Calculated properties

Nd2ThSi4 (No. 71)
functional: r²SCAN
atomic volume: 22 Å³/atom

Y2O2(SeO3) (No. 14)
functional: r²SCAN
atomic volume: 16 Å³/atom

YMgCo2Ni2 (No. 44)
functional: r²SCAN
atomic volume: 14 Å³/atom

CdIn2SnAs4 (No. 121)
functional: r2SCAN+rVV10
atomic volume: 28 Å³/atom

NaTa2N3 (P-3m1)
functional: r²SCAN
atomic volume: 11 Å³/atom

Y2(CN2)3 (C2/m)
functional: r²SCAN
atomic volume: 13 Å³/atom

Hf2Be17 (No. 166)
functional: r²SCAN
atomic volume: 9 Å³/atom

Hf5Ga3 (No. 193)
functional: r²SCAN
atomic volume: 19 Å³/atom
measured: volume 19.48 Å³/atom (diffraction)

Bi4As2S3 (C2/m)
functional: r2SCAN+rVV10
atomic volume: 27 Å³/atom

Y8Ti4Sn3SiO28 (No. 10)
functional: r2SCANh
atomic volume: 12 Å³/atom

BaHgO2 (No. 166)
functional: r²SCAN
atomic volume: 24 Å³/atom
measured: BaHgO2 (P6322): volume 20.59 Å³/atom (diffraction)

Ta2NiAs (No. 11)
functional: r²SCAN
atomic volume: 15 Å³/atom

Be8Cd8Sn16BiP31 (P1)
functional: r2SCANh
atomic volume: 23 Å³/atom

AgCr2Te4 (No. 227)
functional: r²SCAN
atomic volume: 27 Å³/atom
measured: volume 26.25 Å³/atom (diffraction)

Sc3TaO7 (No. 38)
functional: r²SCAN
atomic volume: 12 Å³/atom

stannite Cu2ZnSiS4 (I-42m)
functional: r²SCAN
atomic volume: 18 Å³/atom
measured: Cu2ZnSiS4 (Pmn21): volume 18.26 Å³/atom (296 K, diffraction)

Ti3SiO (No. 63)
functional: r²SCAN
atomic volume: 13 Å³/atom

FeTi16Sn3O40 (No. 1)
functional: HSEsol
atomic volume: 10 Å³/atom

MoGa2 (P6222)
functional: r²SCAN
atomic volume: 15 Å³/atom

BeGeSb2 (No. 122)
functional: r²SCAN
atomic volume: 25 Å³/atom

AgCuVO4 (No. 62)
functional: r2SCAN+U
atomic volume: 12 Å³/atom

Sr4ZrSn5O16 (No. 8)
functional: r2SCANh
atomic volume: 15 Å³/atom

ReO3-type UO3
functional: r2SCAN+U
atomic volume: 18 Å³/atom
measured: volume 18.06 Å³/atom (diffraction)

Ca3AlSb3 (No. 62)
functional: r2SCAN+rVV10
atomic volume: 29 Å³/atom